DFT results

With DFT-HSE06, we obtain for a (11-20)-oriented surface of La2LuScO6 in #187 (film thickness 3.8 Å) an ionization potential of 6.0 eV. Calculations on a (110)-oriented surface of ZrRuIrAl in #216 (film thickness 6.6 Å) with SG4 yield a work function of 4.3 eV. Calculations on a neutral lithium-on-niobium antisite defect in trilithium niobate in #31 (32 atoms/cell) with DFT-PBEsol yield a net spin moment of the cell of 4 μB and a largest spin moment on one atom of 1.154 μB. Calculations on a (11-20)-oriented surface of SrCuBi in #194 (film thickness 6.9 Å) with DFT-r2SCAN yield an ionization potential of 3.8 eV. Calculations on arsenic on the tellurium site (site 3 of 3) in a sheet of ordered Sb2S0.5Te2.5 (1 out of 10) with MACE-MPA-0 (machine-learned potential) yield a substitution energy of 0.7 eV. With DFT-HSE06, we obtain for a (010)-oriented surface of strontium tungsten oxide in #13 (film thickness 11.6 Å) (remark: doubtful: it includes the strain energy of another functional's geometry) a surface energy of 0.4 J/m². Calculations on a neutral antimony-on-bismuth antisite defect in Sr3Pd6Bi2Sb in #164 (36 atoms/cell) with GAM yield a density of states within about 0.4 eV of the Fermi level of 0.345 states/eV per atom. With DFT-r2SCAN, we obtain for CaAuZn2 in Cmcm an energy of formation of -0.5 eV per atom. Calculations on the (11-20) surface of ZrNb3Al2C2 in P3m1 (6.3 Å film) with r²SCAN+rVV10 yield a work function of 3.4 eV. With DFT-PBEsol, we obtain for BiAs7Se12 in Pm a mean electron mass of 0.23 electron masses. With DFT-HSE06, we obtain for neutral hydrogen in an interstitial position in potassium indium double tungstate in #164 (36-atom host supercell, chemical potentials taken from the elemental phases) a defect formation energy of 1.4 eV. With DFT-PBEsol, we obtain for Fe4Pt3Co in P-1 a computed band gap of 0.0 eV. With DFT-PBEsol, we obtain for Cu2HgSnSe3S in #8 an energy of mixing from Cu2HgSnSe4 and Cu2HgSnS4 in the I-42m structure of 1.569 meV/atom. With DFT-r2SCAN, we obtain for aluminum on the zinc site in CaZn in #166 (1 out of 14) a lattice constant a of 4.382 Å, a lattice constant c of 20.97 Å, a mean distance from the doped site to its 3 nearest neighbours of 2.537 Å and a change in volume per atom of 0.387 %. With TPSS, we obtain for a sheet of PtS2 in Pbca (2 layers) an electron affinity of 3.8 eV. Calculations on NaCrF6 in #225 with SevenNet-l3i5 (machine-learned potential) yield a lowest optical phonon at the zone centre (negative if imaginary) of -38.17 cm⁻¹. Calculations on the (100) surface of LaCuIrGe2 in I-4m2 (6.3 Å film) with r²SCAN+SOC yield a surface energy of 1.2 J/m². Calculations on a neutral zinc-on-titanium antisite defect (site 3 of 3) in Ti5Ir6Zn in #12 (24 atoms/cell) with rev-vdW-DF2 yield a density of states within about 0.4 eV of the Fermi level of 0.552 states/eV per atom. With SOGGA, we obtain for a (101)-oriented surface of Mg5Zn4Al4 in #87 (film thickness 7.6 Å) (remark: doubtful: it includes the strain energy of another functional's geometry) a surface energy of 1.0 J/m². Calculations on lanthanum on the yttrium site in Y2Pt2Bi in #127 (1 out of 12) with DFT-r2SCAN yield a lattice constant a of 7.975 Å, a lattice constant c of 3.615 Å, a mean distance from the doped site to its 6 nearest neighbours of 3.044 Å and a change in volume per atom of 1.002 %. With DFT-PBEsol, we obtain for a (100)-oriented surface of terbium oxide chloride in #129 (film thickness 3.9 Å) an ionization potential of 4.6 eV. With DFT-PBEsol, we obtain for a (110)-oriented surface of ordered PdIn0.5Al0.5 in #123 (film thickness 17.3 Å) a work function of 4.7 eV. With DFT-r2SCAN, we obtain for phosphorus on the antimony site in zinc tin antimonide in #122 (1 out of 16) (remark: doubtful: the k-mesh, or the interpolation on it, may be too coarse) a lattice constant a of 6.322 Å and a lattice constant c of 12.40 Å. With DFT-PBEsol, we obtain for a (100)-oriented surface of Sc2Al3Ge2 in #12 (film thickness 4.8 Å) a computed band gap of 0.0 eV. Calculations on a (110)-oriented surface of W5Mo in #123 (film thickness 6.7 Å) with r²SCAN+SOC yield a surface energy of 3.5 J/m². Calculations on a (111) thin film of Cu2P (approximately 12 Å thick, with Au on the outermost Cu sites) with HLE17 yield a density of states within about 0.2 eV of the Fermi level of 0.427 states/eV per atom. Calculations on Te4O6Cl3F in #1 with HSE06+D3 yield a density of 4.327 g/cm³, a mean distance to the nearest neighbour of 1.995 Å, a lattice constant a of 5.469 Å, a lattice constant b of 6.741 Å, a lattice constant c of 8.183 Å and a mean distance from F to its nearest neighbour of 1.948 Å. Calculations on a (010)-oriented surface of Ru5Rh in #8 (film thickness 6.7 Å) with PET-OMat-S (machine-learned potential) yield a surface energy of 3.1 J/m². With DFT-HSE06, we obtain for the (100) surface of MgAgZn2 in I-4m2 (8.2 Å film) a work function of 3.9 eV. As measured, undoped TiO2 (anatase, I41/amd) has a band gap of 3.14 eV (powder, single-beam photoacoustic spectroscopy). Calculations on arsenic on the oxygen site in anatase titania (1 out of 20) with DFT-PBEsol (remark: doubtful) yield a computed widest gap near the Fermi level of 0.834 eV. With AM05, we obtain for Ta2Co in #140 a density of states within about 0.4 eV of the Fermi level of 0.928 states/eV per atom. With DFT-PBEsol, we obtain for manganese on the germanium site in D019 Fe3Ge in #194 (1 out of 6) (remark: doubtful) a density of states within about 0.4 eV of the Fermi level of 0.924 states/eV per atom, a spin polarisation near the Fermi level of -8.10 %, a net spin moment of the cell of 31.46 μB and a largest spin moment on one atom of 2.843 μB.